Computed values

According to r2SCAN+U, Mn4Rh3O14 in P42/mnm has a heat of formation of -1.5 eV/atom. At the HSE06+D3 level, Mg2Al2C2S in R-3m shows a theoretical band-gap energy of 2.5 eV. At the hybrid DFT (HSE06) level, Sb2Se2S in R-3m shows a theoretical smallest valence-to-conduction band separation at the same k-point of 0.31 eV. Experiment gives Sb2Se2S (alloy, Pnma) a band gap of 1.25 eV (nanostructure, optical absorption). According to HSE06+D3, Bi2OF4 in R-3m has a theoretical smallest valence-to-conduction band separation at the same k-point of 5.30 eV, a ρ of 7.52 g cm⁻³ and a ΔE vs. competing phases of 113 meV atom⁻¹. According to r2SCAN+rVV10, AgRh2Ir3Sb4Te8 in P-3 has a heat of formation of -0.4 eV/atom. According to hybrid DFT (HSE06), WAl2C2 in P63/mmc has a net magnetic moment μ of 0.0 μ_B/atom. At the r2SCAN+rVV10 level, Cd2PI in Pna21 shows a heat of formation of -0.4 eV/atom. At the DFT (r2SCAN) level, ZrNiAl-type HfRuP shows an electrical resistivity at 300 K of 190 micro-ohm cm.